Fe12NiPd3 (Pm-3m), using the Fe12Co3Ni cell parameters by DFT-PBEsol -> average DOS within approximately ±0.4 eV of the Fermi level 1.150 states/eV per atom, spin polarization P close to the Fermi level -44.66 %, maximum site-projected spin moment 2.667 Bohr magnetons
PtV2Se6 (C2/m), (010)-layered antiferromagnetic order by rev-vdW-DF2 -> average DOS within approximately ±0.4 eV of the Fermi level 0.617 states/eV per atom, maximum site-projected spin moment 0.000 Bohr magnetons, total energy referenced to the ferromagnetically initialised calculation 3.80 meV per V atom
Ge3Bi2Te6 (R3m) by DFT-HSE06 -> average DOS within approximately ±0.4 eV of the Fermi level 0.182 states/eV per atom
Fe6PdPt3Ni4 (P1) by DFT-r2SCAN -> average DOS within approximately ±0.4 eV of the Fermi level 0.722 states/eV per atom, spin polarization P close to the Fermi level -62.65 %, maximum site-projected spin moment 3.168 Bohr magnetons
TiVMn4 (P-3m1) by DFT-r2SCAN -> average DOS within approximately ±0.4 eV of the Fermi level 1.301 states/eV per atom
PuRu2 (P6_3/mmc) by DFT-r2SCAN (remark: doubtful) -> average DOS within approximately ±0.4 eV of the Fermi level 1.378 states/eV per atom, spin polarization P close to the Fermi level 46.51 %, arithmetic mean of the Voigt and Reuss shear moduli 22.72 GPa, Young's modulus (Voigt–Reuss–Hill average) 65.23 GPa, single-crystal elastic constant C11 228.2 GPa, single-crystal elastic constant C12 155.7 GPa
NbCu2CoAl2 (Pmma), under uniaxial strain of +2% in the [010] direction, other dimensions fixed by DFT-HSE06 -> average DOS within approximately ±0.4 eV of the Fermi level 0.382 states/eV per atom, E(ε) − E(0) 3.416 meV/atom, uniaxial stress (tension positive) 3.816 GPa
Mo5Ge3 (I4/mcm), +1.5% shear strain between [100] and [001] by DFT-PBEsol -> average DOS within approximately ±0.4 eV of the Fermi level 0.674 states/eV per atom, E(ε) − E(0) 0.963 meV/atom, shearing stress (τ) 1.406 GPa
In5AlN4As2 (P3m1) by DFT-r2SCAN -> average DOS within approximately ±0.4 eV of the Fermi level 0.129 states/eV per atom
ZrPtNi3Pd (Cm), ordered, space group Cm, 42% unlike pairs by DFT-PBEsol -> average DOS within approximately ±0.4 eV of the Fermi level 1.060 states/eV per atom, energy relative to the ordered R3m structure -5.444 meV/atom
Ge3Si2C (P3m1), ε_biax = +1% in the (10-10) plane by DFT-PBEsol -> average DOS within approximately ±0.4 eV of the Fermi level 0.163 states/eV per atom, E(ε) − E(0) 2.152 meV/atom, mean in-plane stress σ∥ (positive = tensile) 1.942 GPa
V5Rh6Ni (Immm), under uniaxial strain of -3% in the [100] direction by DFT-PBEsol -> average DOS within approximately ±0.4 eV of the Fermi level 1.007 states/eV per atom, E(ε) − E(0) 6.587 meV/atom, uniaxial stress (tension positive) -5.181 GPa
W4MoGe3 (I4/mcm), using the Nb4MoGe3 cell parameters by DFT-PBEsol -> average DOS within approximately ±0.4 eV of the Fermi level 0.666 states/eV per atom, arithmetic mean of the Voigt and Reuss shear moduli 71.91 GPa, Young's modulus (Voigt–Reuss–Hill average) 189.9 GPa, single-crystal elastic constant C11 289.4 GPa, single-crystal elastic constant C12 141.0 GPa, single-crystal elastic constant C13 115.2 GPa
BaSrIrO4 (Cmcm) by vdW-DF-C09 (remark: doubtful: the cells may be in different spin or electronic states, so their differences needn't come from the stated change) -> average DOS within approximately ±0.4 eV of the Fermi level 0.474 states/eV per atom
Sr2Au10AlGa (P-4m2), under uniaxial strain of -3% in the [001] direction, other dimensions fixed by DFT-PBEsol -> average DOS within approximately ±0.4 eV of the Fermi level 0.343 states/eV per atom, uniaxial stress (tension positive) -7.016 GPa
LaIrSbO6 (P-31m) by DFT-r2SCAN -> average DOS within approximately ±0.4 eV of the Fermi level 0.251 states/eV per atom, spin polarization P close to the Fermi level -70.22 %, maximum site-projected spin moment 0.629 Bohr magnetons, energy relative to the ordered P312 structure 31.76 meV/atom
Sr3Au2Sn3Pb (P1), ordered, space group P1, 50% unlike pairs by DFT-r2SCAN (remark: doubtful: this method may have relaxed the cell to another structure than the given one) -> average DOS within approximately ±0.4 eV of the Fermi level 0.413 states/eV per atom, total energy with respect to the Cm configuration with 33% unlike-atom pairs -5.950 meV/atom
HfZr7C4As (R3m) by MS-PBEl -> average DOS within approximately ±0.4 eV of the Fermi level 0.391 states/eV per atom
Fe7Ru3PdNi3 (P4mm) by DFT-PBEsol (remark: doubtful) -> average DOS within approximately ±0.4 eV of the Fermi level 1.078 states/eV per atom, spin polarization P close to the Fermi level -16.11 %, maximum site-projected spin moment 2.746 Bohr magnetons
Hf2SeS (P-3m1), on the lattice of Ti2SeS by DFT-PBEsol -> average DOS within approximately ±0.4 eV of the Fermi level 0.351 states/eV per atom
ZrTi5S8 (Cmmm) by DFT-PBEsol -> average DOS within approximately ±0.4 eV of the Fermi level 0.668 states/eV per atom
Nb3Mo13 (Amm2), ε_biax = -0.8% in the (001) plane by DFT-HSE06 -> average DOS within approximately ±0.4 eV of the Fermi level 0.428 states/eV per atom, E(ε) − E(0) 2.550 meV/atom, mean in-plane stress σ∥ (positive = tensile) -3.559 GPa
MnCu4In (F-43m), parallel spin configuration by AM05 -> average DOS within approximately ±0.4 eV of the Fermi level 0.372 states/eV per atom, spin polarization P close to the Fermi level 7.58 %, maximum site-projected spin moment 3.824 Bohr magnetons [experiment: MnCu4In (P63mc): ordered moment 4.5 μB (for Mn, at 22 K, by neutron diffraction)]
WPo3Se8 (R-3m) by rMS-RPBEl (remark: doubtful: the average over energy may be far from the value at the Fermi level itself, and can even change the other way) -> average DOS within approximately ±0.4 eV of the Fermi level 0.362 states/eV per atom
LuPo (R-3m) by DFT-r2SCAN -> average DOS within approximately ±0.4 eV of the Fermi level 0.575 states/eV per atom, highest Γ-point phonon frequency of the simulation cell 119.6 cm⁻¹
C14 TaCo2 (P63/mmc) by DFT-r2SCAN -> average DOS within approximately ±0.4 eV of the Fermi level 1.336 states/eV per atom
Co2AgCu (R-3m), ↑↓↑↓ spin order by MS-B86bl -> average DOS within approximately ±0.4 eV of the Fermi level 0.761 states/eV per atom, maximum site-projected spin moment 1.648 Bohr magnetons, energy relative to the state initialized with parallel spins 157.5 meV per Co atom
Hf2Nb2WC5 (R3m), ordered, space group R3m, 20% unlike pairs by DFT-r2SCAN -> average DOS within approximately ±0.4 eV of the Fermi level 0.274 states/eV per atom
NbSn2 (Fddd) by DFT-PBEsol -> average DOS within approximately ±0.4 eV of the Fermi level 0.527 states/eV per atom
AlAs (I4/mmm) by WC -> average DOS within approximately ±0.4 eV of the Fermi level 0.339 states/eV per atom
Pd2CoNiSb8 (P-1), ε_biax = -0.75% in the (001) plane by DFT-HSE06 -> average DOS within approximately ±0.4 eV of the Fermi level 0.319 states/eV per atom, E(ε) − E(0) 1.613 meV/atom, mean in-plane stress σ∥ (positive = tensile) -1.631 GPa
MnRu4Pb3 (I4/mmm), ε_biax = +1.6% in the (001) plane by AM05 -> average DOS within approximately ±0.4 eV of the Fermi level 0.716 states/eV per atom, maximum site-projected spin moment 3.561 Bohr magnetons